In$_{5}$SbS$_{9}$ (P31m); HSE03; calculated minimum direct band gap: 2.130 eV
titanium manganese oxide TiMnO$_{3}$ (R3c), -2.4% biaxial strain in the (0001) plane; PBE0; calculated minimum direct band gap: 3.702 eV; highest spin moment of any atom: 4.077 Bohr magnetons; vs expt.: unstrained TiMnO3 (R3c): ordered moment 3.9 μB (for Mn, at 2 K, by neutron diffraction)
TiSeO$_{5}$ (C2/c); HSE06; calculated minimum direct band gap: 3.765 eV
RbNiO6I (P312), at 1.5 GPa; DD-RSH-CAM; calculated minimum direct band gap: 4.761 eV; median optical excitation energy: 8.587 eV
tellurite (tellurium(IV) oxide), -1.5% biaxial strain in the (001) plane; HSE06+D3; calculated minimum direct band gap: 3.403 eV; elastic strain energy: 2.186 meV per atom; mean in-plane stress σ$_{∥}$ (positive = tensile): -1.288 GPa; vs expt.: unstrained TeO2 (Pbca): optical gap 3.7 eV (optical absorption)
KNaPH (P3m1), -1.5% uniaxial strain along [11-20]; PBEsol; calculated minimum direct band gap: 1.487 eV
magnesium zinc oxide Mg$_{3}$ZnO$_{4}$ (Pmmm), +2% biaxial strain in the (100) plane, other dimensions held; PBEsol; calculated minimum direct band gap: 3.070 eV
Sb$_{4}$SSe$_{3}$Te$_{2}$ (R3m), -2% biaxial strain in the (0001) plane; r2SCAN+D3(BJ); calculated minimum direct band gap: 0.523 eV
C$_{10}$H$_{8}$BrN$_{3}$O$_{2}$ (P2$_{1}$/m), +2% biaxial strain in the (001) plane, other dimensions held; TPSSh; calculated minimum direct band gap: 3.239 eV
C$_{10}$H$_{6}$Se$_{2}$ (P$\bar{1}$), at 0.5 GPa; r2SCAN+rVV10; calculated minimum direct band gap: 2.342 eV
2H-tungsten(IV) sulfide, +3.6% shear strain between [1-100] and [0001]; HSE06+D3; calculated minimum direct band gap: 2.357 eV; elastic strain energy: 0.796 meV per atom; σ$_{shear}$: 0.382 GPa; vs expt.: unstrained WS2 (P63/mmc): smallest direct gap 1.98 eV (300 K, A exciton transition energy, exciton binding not added)
tetragonal strontium hafnium oxide (I4/mcm), +0.75% uniaxial strain along [110]; HSE06; calculated minimum direct band gap: 5.662 eV; elastic strain energy: 0.588 meV per atom; uniaxial stress (+ tensile, − compressive): 2.085 GPa; vs expt.: SrHfO3 (Pnma): band gap 6.1 eV (film, spectroscopic ellipsometry)
zirconium titanium selenide ZrTi$_{4}$Se$_{10}$ (P$\bar{3}$m1), at 2 GPa; HISS (remark: doubtful); calculated minimum direct band gap: 0.910 eV
Sr$_{2}$TeSeV$_{4}$O$_{16}$ (C2/m); ωB97X; calculated minimum direct band gap: 7.284 eV
C$_{2}$H$_{12}$F$_{6}$N$_{6}$Ti (C2/m), at 8 GPa; GLLB-SC; calculated minimum direct band gap: 4.303 eV
C$_{11}$H$_{7}$AuIN (P$\bar{1}$), at 4 GPa; HSE06+D3(BJ); calculated minimum direct band gap: 3.034 eV
ZrSeTe (I2$_{1}$2$_{1}$2$_{1}$); M06-2X; calculated minimum direct band gap: 4.191 eV; median optical excitation energy: 6.881 eV
elemental nitrogen (C222$_{1}$); HSE06+D3; calculated minimum direct band gap: 9.729 eV; median optical excitation energy: 13.99 eV; vs expt.: N2 (Pa-3): optical gap 8.5 eV (film, 6 K, VUV absorption)
Be$_{2}$BO$_{3}$H (R$\bar{3}$c), -3% biaxial strain in the (0001) plane; HSEsol; calculated minimum direct band gap: 7.690 eV
MgZrTe2 (P63/mmc); HSE06; calculated minimum direct band gap: 0.651 eV
InSb$_{3}$STe$_{5}$ (Cm); DD-r2SCANH; calculated minimum direct band gap: 0.698 eV
Cs$_{2}$BaGe$_{2}$Te$_{4}$ (C2/m), on the lattice of Cs2BaSn2Te4; TPSS; calculated minimum direct band gap: 0.699 eV
lead cadmium tin selenide Pb$_{2}$CdSnSe$_{4}$ (P3m1), on the lattice of Pb2CdZnSe4; LDA; calculated minimum direct band gap: 0.936 eV
β-tetrathiafulvalene (C$_{6}$H$_{4}$S$_{4}$); r2SCAN+D3(BJ); calculated minimum direct band gap: 1.848 eV
Cu2CdGeSe2Te2 (Fmm2); HSE06; calculated minimum direct band gap: 0.591 eV
Ag3AuHg2O8 (P-1), -2% uniaxial strain along [100]; HSE06; calculated minimum direct band gap: 1.976 eV; elastic strain energy: 1.877 meV per atom; uniaxial stress (+ tensile, − compressive): -2.142 GPa
Cd4HgSe5 (I-4); HSE06; calculated minimum direct band gap: 1.142 eV; directionally averaged hole effective mass (harmonic mean): 0.221 mₑ
Ca$_{4}$Zn$_{2}$As$_{2}$BiSb (Cm); HSE06; calculated minimum direct band gap: 0.958 eV
BeCuGaSe3 (Cc), -1% biaxial strain in the (001) plane; PBE0; calculated minimum direct band gap: 2.896 eV
ReSTe (F$\bar{4}$3m), +3% biaxial strain in the (111) plane; HSE06 (remark: doubtful: the gap is so narrow that the bands may be crossed or inverted); calculated minimum direct band gap: 0.745 eV
C$_{48}$H$_{20}$Cl$_{4}$ (P$\bar{1}$); OFR2; calculated minimum direct band gap: 2.124 eV
magnesium aluminum telluride MgAl$_{2}$Te$_{4}$ (I422), at 4 GPa; HSE06; calculated minimum direct band gap: 0.441 eV